Computed values

Task: estimate the rigid-ion Morse (force field) result for SnGeSi2O8 in Immm.
Answer: volume per atom 9.5 Å³ per atom

Task: estimate the hybrid DFT (HSE06) result for LaYSc2O6 in Cm, No. 8 (+2.25% uniaxial strain along [100]).
Answer: calculated energy gap 4.89 eV

Task: estimate the DFT-PBEsol result for RuCoAl2 in P4/mmm (remark: without LO-TO splitting).
Answer: highest-frequency Γ mode without LO–TO splitting 387 1/cm

Task: estimate the LDA+SOC result for an isolated sheet of SnReS2Se2.
Answer: calculated energy gap 0.00 eV

Q: What does rev-vdW-DF2 give for B3P2As in Imm2, No. 44 (remark: without LO-TO splitting)?
A: The highest-frequency Γ mode without LO–TO splitting is 791 1/cm.

Q: What does PBE0@PBE give for tantalum(V) oxide (Ta2O5) in I4/mmm, No. 139?
A: The calculated energy gap is 4.10 eV.
In the lab, Ta2O5 (phase not stated) shows a band gap of 4.2 eV (300 K).

Task: estimate the DFT (r2SCAN) result for rock-salt InAs in Fm-3m (+0.8% biaxial strain in the (111) plane) (remark: without LO-TO splitting).
Answer: highest-frequency Γ mode without LO–TO splitting 111 1/cm
Experiment gives unstrained InAs (zincblende, F-43m) a highest zone-centre phonon of 217.4 cm⁻¹ (300 K, polarized micro-Raman).

Q: What does DFT-PBEsol give for NbSiC2 in Pm?
A: The density of states within about 0.4 eV of the Fermi energy is 0.310 states/eV per atom.

Task: estimate the DFT-PBEsol result for Cs2TlBiCl6 in Fm-3m, No. 225.
Answer: hole effective mass (harmonic mean over directions) 0.180 m_0

Q: What does DFT (r2SCAN) give for PtCrO2 in C2/m?
A: The density of states within about 0.4 eV of the Fermi energy is 0.129 states/eV per atom and the maximum local spin moment is 2.808 μ_B.

Task: estimate the DFT-PBEsol result for Cd4ZnSeS4 in Cm (+1.2% uniaxial strain along [010]).
Answer: length of lattice vector a 13.51 Å, lattice parameter b 4.115 Å, lattice constant c 9.998 Å, volumetric mass density 4.975 g/cm^3, mean NN distance 2.456 Å and shortest Se–X distance (X in the first shell) 2.604 Å

Q: What does HSE06+D3(BJ)-ATM give for ordered Hf0.25Zr0.75O2 in P-4m2, No. 115?
A: The calculated energy gap is 5.75 eV.

Q: What does DFT (r2SCAN) give for CrMoO6 in P4/mbm, No. 127?
A: The E_form is -1.58 eV per atom.

Task: estimate the PET-OMAD-S (machine-learned potential) result for ordered AlAs0.5Sb0.5 in R3m, No. 160.
Answer: softest optical mode frequency at q = 0 (negative if unstable) 59.41 1/cm

Q: What does DFT-PBEsol give for LiCuSb in P63mc, No. 186?
A: The density of states within about 0.2 eV of the Fermi energy is 0.458 states/eV per atom.

Task: estimate the HSE06@PBE result for Zn2HfSnO6 in R3, No. 146 (-0.8% biaxial strain in the (10-10) plane).
Answer: calculated direct band gap 4.327 eV

Q: What does r2SCAN0 give for NiPS3 in C2/m (+0.75% biaxial strain in the (001) plane)?
A: The calculated direct band gap is 4.234 eV and the maximum local spin moment is 1.645 μ_B.
In the lab, unstrained NiPS3 (C2/m) shows an ordered moment of 1.05 μB (for Ni, by neutron diffraction). In the lab, unstrained NiPS3 (monoclinic, C2/m) shows a band gap of 1.6 eV (approximate).

Task: estimate the SevenNet-l3i5 (machine-learned potential) result for cubic KPbCl3.
Answer: B_0 21 GPa

Task: estimate the DFT-PBEsol result for FeTeS in Pmn21 (+4.5% shear strain between [001] and [100]).
Answer: mean NN distance 2.330 Å, shortest Te–X distance (X in the first shell) 2.449 Å and maximum distance from Te to its first-shell neighbors 2.592 Å

Q: What does rev-vdW-DF2 give for NiTiCl6 in R3, No. 146 (+1.5% biaxial strain in the (0001) plane)?
A: The calculated energy gap is 1.16 eV.

Q: What does PET-MAD-S 1.6 (machine-learned potential) give for TiNbGe2Si2 in C2 (+1.6% biaxial strain in the (100) plane)?
A: The strain energy E_s is 7.715 meV atom⁻¹ and the average in-plane stress (tensile positive) is 4.984 GPa.

Task: estimate the HSE06@PBE result for an isolated sheet of ordered W0.25Mo0.75S0.25Se1.75 (+2% biaxial strain in its plane) (remark: doubtful).
Answer: CBM depth below vacuum 3.88 eV

Q: What does DFT-PBE give for TiSiN2O in Cc, No. 9 (on the lattice of GeSiN2O)?
A: The mean NN distance is 1.704 Å and the mean distance d_avg of the 4 nearest atoms from the Ti site is 1.878 Å.

Q: What does DFT-PBEsol give for SnCSi2O8 in C2, No. 5 (-2.25% biaxial strain in the (001) plane, other dimensions held)?
A: The effective mass of electrons is 0.64 m_0.